Computed values

At the r²SCAN level, the LaMn<sub>6</sub>Ge<sub>6</sub>(111) surface in Cmmm shows a surface formation energy of 1.02 J/m2.
At the HSE06 level, SnGe3Te4 in R3m shows a theoretical energy band gap of 0.22 eV.
According to r2SCAN+rVV10, the InSe(101) surface in I4/mmm has a surface formation energy of 0.40 J/m2.
According to HSEsol, of the electrons alone, at long wavelengths, Ga2Te5 in I4/m has a refractive index anisotropy (Δn) of 0.647 and a refractive index n of 3.571.
According to r²SCAN, the Lu<sub>2</sub>Hf<sub>2</sub>O<sub>7</sub>(111) surface in C2/m has a valence band maximum below the vacuum level of 6.35 eV.
According to r²SCAN, La<sub>3</sub>SnO in Pm-3m has a net magnetic moment μ of 0.00 μB/atom.
At the r2SCAN+rVV10 level, Pt<sub>3</sub>Te<sub>2</sub> in Cmcm shows a D<sub>calc</sub> of 14.05 g cm⁻³, a decomposition energy ΔE<sub>d</sub> (compound minus competing phases) of 308 meV per atom, an E<sub>coh</sub> of 4.66 eV per atom and a DOS(E<sub>F</sub>) of 0.56 per eV per atom.
At the r²SCAN level, CdSnF<sub>6</sub> in R-3 shows an average volume per atom of 15.0 Å³ per atom. Measurements on it find a volume of 15.06 Å³/atom (diffraction).
According to harmonic phonons in HSE06 (as a correction to r2SCAN's, with PBEsol+U's Born charges), Mn4Ta2O9 in P-3c1 has a 1D u<sub>rms</sub> (O, 298 K, HSE06) of 0.081 Å and a HSE06 oxygen phonon band center of 433 cm-1.
At the AMSET without the carriers' screening of phonons (r2SCAN's bands fitted to HSE06's, with spin-orbit coupling) level, CaCuAs in P6<sub>3</sub>/mmc shows a hole mobility at 600 K (AMSET) of 123 cm² V⁻¹ s⁻¹, a p-type PF_max (AMSET, 600 K) of 18.3 μW/(cm K²), an AMSET thermopower at 600 K for 10¹⁹ cm⁻³ hole doping of 241 μV/K, a figure of merit zT at 600 K and optimal hole doping, using an assumed value of κ<sub>l</sub> of 0.51, a second-best-axis μ<sub>p</sub> at 600 K computed with AMSET of 168 cm² V⁻¹ s⁻¹ and an intrinsic hole–polar-phonon scattering rate at 600 K of 66.3 per ps.
According to r2SCAN+rVV10, the (010) surface of P2Se5 in P21/c has a surface formation energy of 0.16 J/m2.
At the optB86b-vdW level, rock-salt PbTe in Fm-3m shows a formation energy of -0.39 eV per atom. Experimentally, it has a formation enthalpy of -70.2 kJ/mol (NaCl type (B1), 298 K).
According to r2SCAN+U, Ba2CoSi2O7 in P-421m has an elastic shear modulus of 40 GPa and an elastic modulus of 106 GPa.
According to r²SCAN, La<sub>2</sub>Sc<sub>2</sub>O<sub>5</sub> in Imma has a net magnetic moment μ of 0.00 μB/atom.
According to Boltzmann equation in r2SCAN+rVV10, InGeSe in R-3m has a ratio of coherence conductivity κ<sub>c</sub> to total lattice thermal conductivity κ<sub>L</sub> at 300 K (BTE with the r2SCAN functional) of 0.36 %, a κ<sub>ph</sub> anisotropy ratio (max/min, 300 K, r2SCAN-BTE) of 8.42, a smallest principal value of the lattice thermal conductivity tensor at 300 K from the Boltzmann transport equation with r²SCAN of 1.93 W/(m K), a mean phonon Γ/ω at 300 K (r2SCAN BTE) of 0.59 % and a direction-averaged lattice thermal conductivity κ<sub>L</sub> for 20 nm grains at 300 K from dispersion-corrected r2SCAN of 2.665 W/(m K).
At the r2SCAN+rVV10 level, Sc6CoSb2 in P-62m shows an elastic shear modulus of 48 GPa and an elastic modulus of 119 GPa.
According to an independent-particle absorption spectrum (r2SCAN, shifted to HSE06's gap), rutile SnO2 in P42/mnm has a theoretical absorption onset relative to the band gap of 0.78 eV, a 589 nm birefringence of 0.073 and a 589 nm refractive index of 1.98. Measurements on SnO2 (P42/mnm) find a size of the birefringence of 0.096 (cassiterite (tetragonal)) and a refractive index of 1.997 (at 589 nm).
According to Boltzmann equation in r2SCAN+rVV10, LiGaPo<sub>2</sub> in I-42d has a ratio of coherence conductivity κ<sub>c</sub> to total lattice thermal conductivity κ<sub>L</sub> at 300 K (BTE with the r2SCAN functional) of 3.06 %, a κ<sub>ph</sub> anisotropy ratio (max/min, 300 K, r2SCAN-BTE) of 1.13, a smallest principal value of the lattice thermal conductivity tensor at 300 K from the Boltzmann transport equation with r²SCAN of 1.86 W/(m K), a mean phonon Γ/ω at 300 K (r2SCAN BTE) of 1.84 % and an isotropically averaged lattice contribution to the thermal conductivity at 300 K (vdW-corrected r2SCAN) of 1.94 W/(m K).
At the r2SCAN+rVV10 level, SnHgAg2Te4 in I-42m, #121 shows a bulk modulus of 44 GPa.
According to r2SCAN+rVV10, wurtzite MgTe in P63mc has a κ<sub>ph</sub>,a (300 K, r2SCAN BTE) of 12.58 W/(m K), a κ<sub>ph</sub>(300 K) parallel to b from the Peierls–Boltzmann equation at the r²SCAN level of 12.58 W/(m K), a c-axis phonon thermal conductivity κ<sub>ph</sub> at T = 300 K (Boltzmann transport equation, r²SCAN meta-GGA) of 15.16 W/(m K), a phonon MFP at 50% of cumulative κ<sub>L</sub> at 300 K from the Boltzmann transport equation with r2SCAN of 102.8 nm, an isotopically pure average lattice thermal conductivity at 300 K (r2SCAN, BTE) of 14.01 W/(m K) and a τ<sub>4ph</sub>⁻¹/τ<sub>tot</sub>⁻¹ for heat-carrying modes (r2SCAN-BTE, T = 300 K) of 20.8 %.
According to r²SCAN, cubic NpPd<sub>3</sub> has a D<sub>calc</sub> of 13.15 g cm⁻³, a decomposition energy ΔE<sub>d</sub> (compound minus competing phases) of 9 meV per atom, an E<sub>coh</sub> of 4.89 eV per atom and a DOS(E<sub>F</sub>) of 0.41 per eV per atom.
At the r2SCAN+rVV10 level, Zn<sub>3</sub>Al<sub>2</sub>Te<sub>6</sub> in C2 (temperature: 300) shows a LTC in the direction of easiest heat flow at 300 K from the phonon Boltzmann equation at the r2SCAN level of 6.48 W/(m K), an isotopically pure average lattice thermal conductivity at 300 K (r2SCAN, BTE) of 6.11 W/(m K), a τ<sub>4ph</sub>⁻¹/τ<sub>tot</sub>⁻¹ for heat-carrying modes (r2SCAN-BTE, T = 300 K) of 9.9 %, a phonon MFP at 50% of cumulative κ<sub>L</sub> at 300 K from the Boltzmann transport equation with r2SCAN of 131.6 nm, a κ<sub>ph</sub>,a (300 K, r2SCAN BTE) of 6.30 W/(m K) and a κ<sub>ph</sub>(300 K) parallel to b from the Peierls–Boltzmann equation at the r²SCAN level of 5.18 W/(m K).
According to r²SCAN, Gd<sub>3</sub>Si<sub>2</sub>O<sub>8</sub>Br in Ima2 has a formation energy of -3.39 eV per atom.
According to r2SCAN+U+rVV10, RhBr3 in Pnma has a lattice thermal conductivity along the a axis at 300 K from the Boltzmann transport equation with r2SCAN+U of 14.43 W/(m K), a r2SCAN+U phonon thermal conductivity in the b direction at 300 K from the Boltzmann transport equation of 0.56 W/(m K), a κ<sub>L</sub> along c at 300 K (r2SCAN+U, phonon BTE) of 0.59 W/(m K), a Γ<sub>4ph</sub>/Γ<sub>total</sub> of heat-carrying phonons at 300 K (r2SCAN+U, BTE) of 16.5 %, a MFP above which phonons contribute half of κ<sub>L</sub> at 300 K from the Boltzmann transport equation with r²SCAN+U of 18.7 nm and an average κ<sub>L</sub> at 300 K without isotope scattering (r2SCAN+U, phonon BTE) of 5.30 W/(m K).
At the r²SCAN level, Ca<sub>3</sub>Ni<sub>6</sub>RuB<sub>2</sub> in R-3m shows an average volume per atom of 13.5 Å³ per atom.
According to PBEsol, ZrAuGa in P-6m2 has an average volume per atom of 18.1 Å³ per atom.
According to r2SCAN+U, PaVO<sub>5</sub> in C2/c has a lattice thermal conductivity along the a axis at 300 K from the Boltzmann transport equation with r2SCAN+U of 3.21 W/(m K), a r2SCAN+U phonon thermal conductivity in the b direction at 300 K from the Boltzmann transport equation of 0.88 W/(m K), a κ<sub>L</sub> along c at 300 K (r2SCAN+U, phonon BTE) of 2.78 W/(m K), a largest principal value of the r2SCAN+U BTE lattice thermal conductivity tensor at 300 K of 3.21 W/(m K), a MFP above which phonons contribute half of κ<sub>L</sub> at 300 K from the Boltzmann transport equation with r²SCAN+U of 10.6 nm and an average κ<sub>L</sub> at 300 K without isotope scattering (r2SCAN+U, phonon BTE) of 2.26 W/(m K).
According to the Boltzmann equation for a metal (r2SCAN, scaled by Ziman's formula, with PBEsol's spin-orbit correction), PtAg in P-6m2 has an electrical resistivity due to phonon scattering at 77 K in the Ziman approximation, using r2SCAN with any correction for spin-orbit interaction of 1.11 uOhm cm.
At the HSE06 level, ordered CuAlSe<sub>0.5</sub>S<sub>1.5</sub> in C2 shows a theoretical lowest direct bandgap of 2.85 eV.
At the r²SCAN level, BaCa2MgSi2O8 in P-3 shows a D<sub>calc</sub> of 4.09 g cm⁻³, a decomposition energy ΔE<sub>d</sub> (compound minus competing phases) of -8 meV per atom and an E<sub>coh</sub> of 6.11 eV per atom.
At the r²SCAN level, CrB-type YGe in Cmcm shows an elastic shear modulus of 60 GPa and an elastic modulus of 145 GPa.
According to the Boltzmann equation for a metal (r2SCAN, scaled by Ziman's formula, with PBEsol's spin-orbit correction), Sr2Ir2Sn in Immm (spin-orbit: if heavy) has an electrical resistivity due to phonon scattering at 77 K in the Ziman approximation, using r2SCAN with any correction for spin-orbit interaction of 9.77 uOhm cm.